* VHfGe (space group I4/mmm, No. 139), (1 1 2) surface: r2SCAN surface energy σ 2.07 J m-2
* AgHC2O2 (space group P21/c, No. 14), (0 1 0) surface, slab: large: the study of adsorption in HSE06 (starting from r²SCAN+rVV10's structures) CO adsorption energy (HSE06) -0.24 eV
* Ni4GeB (space group P21/m, No. 11): r2SCAN volume 10.3 Å³/atom
* Sm3Cu3Sb4 (space group I-43d): HSE06 (remark: 4f levels left out) calculated lowest direct bandgap 0.60 eV
* wolframite-type nickel molybdate (space group P2/c, No. 13), (0 1 0) surface, on: anion: r²SCAN+U H adsorption energy at an anion site -0.58 eV
* Sr2YTaO6 (space group P21/c): HSE06 calculated band gap 5.52 eV; vs experimental value: band gap = 4.7 eV (powder, diffuse reflectance)
* ZrGa2O5 (space group Cmcm, No. 63): r2SCAN magnetic moment per atom 0.00 Bohr magnetons per atom
* HgAg2GeTeSe3 (space group Cm, No. 8), (0 0 1) surface: the study of adsorption in HSE06+D4 (starting from r²SCAN+rVV10's structures) (remark: on one of two sides that nearly tie) sulfur adsorption energy E_ads at the HSE06-D4 level 0.90 eV, ΔE_O* − ΔE_S* at the HSE06-D4 level 0.797 eV
* Hf3OsCu2 (space group P-3m1): r2SCAN magnetic moment per atom 0.00 Bohr magnetons per atom
* Cu3PTe4 (space group I-42m, No. 121), neutral vacant copper site: r²SCAN+rVV10 vacancy-induced change in total magnetic moment 0.00 μB
* Sn3La6O2 (space group Cmmm, No. 65): r²SCAN+rVV10 specific surface energy of the easiest face in its most favourable termination 0.84 J m-2
* LiY3Zn2 (space group P-3m1): r2SCAN mass per unit volume 4.79 g/cm3, formation energy with respect to competing phases 33 meV atom⁻¹, crystal binding energy relative to isolated atoms 3.05 eV atom⁻¹, density of states at the Fermi energy 1.01 per eV per atom